Computed values

| crystal | symmetry | case | functional | volume [Å³/atom] | expt. |
|---|---|---|---|---|---|
| MnFe<sub>2</sub>Ni<sub>9</sub> | P-3m1 | +1.5% uniaxial strain along [11-20] | PET-OMat-S (machine-learned potential) | 11 | - |
| AuNi | P4/nmm | - | MACE-MPA-0 (machine-learned potential) | 15 | - |
| Co<sub>2</sub>ZnSn | P4/mmm | no spin | DFT-PBE | 14 | - |
| InGaSb2 | Cm | - | DFT (LDA) | 31 | - |
| FeNiBi<sub>2</sub>O<sub>8</sub> | Imm2 | - | PBE+U | 13 | - |
| Sb<sub>2</sub>S<sub>3</sub> | Immm | - | DFT-PBEsol | 22 | Sb2S3 (Pnma): volume = 24.25 Å³/atom (diffraction) |
| Co<sub>2</sub>MoGe<sub>3</sub> | Pmc2<sub>1</sub> | - | DFT-PBE | 14 | - |
| hcp Ag | P63/mmc | -3.6% biaxial strain in the (0001) plane | GFN1-xTB (tight binding) | 18 | unstrained Ag (P63/mmc): volume = 17.81 Å³/atom (diffraction) |
| GaAl2Sb3 | Imm2 | +1% uniaxial strain along [010] | MACE-MPA-0 (machine-learned potential) | 30 | - |
| As | Cmce | - | DFT (LDA) | 21 | volume = 22.13 Å³/atom (diffraction) |
| AlB<sub>7</sub>N<sub>8</sub> | P-6m2 | - | PBE+D3(BJ) | 10 | - |
| BiTiO<sub>3</sub> | R3m | - | PET-OMat-S (machine-learned potential) | 13 | - |
| MgZnAsF | P3m1 | at 6 GPa | SevenNet-0 (machine-learned potential) | 19 | - |
| delta-H<sub>3</sub>AlO<sub>3</sub> | - | -1% biaxial strain in the (001) plane | MACE-MPA-0 (machine-learned potential) | 7 | unstrained H3AlO3 (P21/c): volume = 7.39 Å³/atom (diffraction) |
| beta-SnSe | - | - | rev-vdW-DF2 | 27 | SnSe (Fm-3m): volume = 27.27 Å³/atom (diffraction) |
| LiBaLaTeO6 | F-43m | - | SevenNet-l3i5 (machine-learned potential) | 13 | - |